Simulation summary

| formula | space group | system | method | remark | calculated smallest direct gap [eV] | expt. |
|---|---|---|---|---|---|---|
| CuScSn2O6 | Amm2 | - | HSE03 | - | 1.787 | - |
| orthorhombic ordered Si0.5Ge0.5 | Imm2 | - | HSE06 | - | 1.058 | - |
| ordered W0.5Mo0.5O3 | - | nanosheet, +3% biaxial strain in its plane | HSE06@PBE | - | 4.552 | - |
| rhombohedral MgZn2O3 (magnesium zinc oxide) | R3 | +0.8% biaxial strain in the (0001) plane | GGA-PBE | - | 1.678 | MgZn2O3 (alloy, P63mc): band gap = 3.99 eV (film, optical transmission) |
| hexagonal MoSeTe | P-6m2 | - | PBE+D3(BJ) | - | 0.682 | - |
| cubic ordered Mg0.5Zn0.5In2O4 | F-43m | -3% biaxial strain in the (001) plane, other dimensions held | GGA-PBE | - | 1.727 | - |
| trigonal AlGaBN3 | P3m1 | at 2.5 GPa | HSE06 | - | 4.811 | - |
| InGaZnO4 | R3m | -3% uniaxial strain along [0001] | GGA-PBE | - | 1.464 | unstrained InGaZnO4 (R-3m): band gap = 3.27 eV (powder, optical gap) |
| Ba2In2O5 | Ima2 | - | PBE+D3(BJ) | - | 0.969 | optical gap = 2.94 eV (at an unstated temperature, by diffuse reflectance spectroscopy, on a polycrystal) |
| anatase (titanium dioxide) | - | - | GW (G0W0@PBE) | - | 3.943 | smallest direct gap = 3.5 eV (anatase) |
| YLuO3 | P3m1 | +0.8% uniaxial strain along [0001] | GW (G0W0@PBE) | doubtful: the result may have an error that comes from the set-up or the analysis | 4.423 | - |
| α-quartz silica | P3_221 | -0.5% biaxial strain in the (0001) plane | HSE06 | - | 8.014 | unstrained SiO2 (P42/mnm): optical gap = 8.75 eV (single crystal, 290 K, optical absorption threshold) |
| T2-Al2MgC2 | P-3m1 | +2.4% biaxial strain in the (0001) plane, other dimensions held | HSE06@PBE | - | 3.690 | - |
| tetragonal lanthanum tantalate (LaTaO4) | P-4m2 | - | r²SCAN | - | 2.923 | - |
| hexagonal YSeH | P-6m2 | +1.5% biaxial strain in the (0001) plane | PBE0@PBE | - | 3.440 | - |
| Hf4PtS8TeSe | - | sheet | HSE06@PBE | - | 0.808 | - |
| Ag3HBr2 | P-3m1 | - | RPBE | - | 0.861 | - |
| geikielite (magnesium titanate) | - | - | GW (G0W0@PBEsol) | - | 5.674 | band gap = 3.7 eV (geikielite) |
| cubic SZO (SrZrO3) | Pm-3m | on the lattice of BaZrO3 | HSE06@PBE | - | 5.479 | - |
| trigonal magnesium germanium nitride (MgGeN2) | P3m1 | +3% uniaxial strain along [0001] | LDA | - | 0.322 | MgGeN2 (Pna21): band gap = 4.28 eV (film, optical transmittance) |
| trigonal ordered CdS0.5Te0.5 | P3m1 | - | PBE+D3 | doubtful: the gap is so narrow that the bands may be crossed or inverted | 0.085 | - |
| cubic cesium cadmium chloride | Pm-3m | +3% biaxial strain in the (001) plane | GGA-PBE | - | 1.951 | unstrained CsCdCl3 (P63/mmc): optical gap = 4.75 eV (optical absorption) |
| monoclinic BiSn2Sb3Te8 | Cm | - | rev-vdW-DF2 | doubtful: the gap is so narrow that the bands may be crossed or inverted | 0.135 | - |
| trigonal SnCd2S2Se | P3m1 | on the lattice of Cd2ZnS2Se | HSE06 | - | 1.478 | - |